First-principles data

When WZ indium monophosphide is calculated with LDA, the V/N is 24.9 Å³ per atom. In experiments on InP (F-43m), the volume is 25.27 Å³/atom (diffraction).

When AuCu9Ga2 [P3m1] (-1.6% biaxial strain in the (0001) plane) is calculated with AM05, the density of electronic states g(E) within roughly 0.4 eV on either side of the Fermi level is 0.316 states/eV per atom.

When ZrHfGa2P4F2 [No. 44] is calculated with PBEsol, the theoretical E_gap is 0.00 eV.

We ran PBEsol on BiNbK2O6 [No. 146] (remark: doubtful) and found that its effective mass of electrons is 0.65 mₑ.

When Ge2SiN4 [No. 9] (under uniaxial strain of -2% in the [010] direction) is calculated with PET-MAD-S 1.6+D3(BJ) (machine-learned potential), the V/N is 10.5 Å³ per atom.

We ran EAM (force field) on CoPtNi2 [P4mm] and found that its polycrystalline shear modulus in the Voigt-Reuss-Hill approximation is 60.69 GPa, its VRH-averaged elastic modulus E is 164.1 GPa, its elastic stiffness constant C11 is 284.0 GPa, its elastic stiffness constant C12 is 120.9 GPa, its elastic stiffness constant C13 is 165.2 GPa and its elastic stiffness constant C33 is 200.1 GPa.

When FeK2P2O7 [No. 113] is calculated with PBE+U, the enthalpy of formation is -2.58 eV per atom.

We ran PET-OMat-S (machine-learned potential) on SnGe [No. 186] (under uniaxial strain of -0.8% in the [11-20] direction) and found that its strain-induced change in total energy is 0.474 meV per atom and its stress along the uniaxial loading direction (positive for tension) is -0.591 GPa.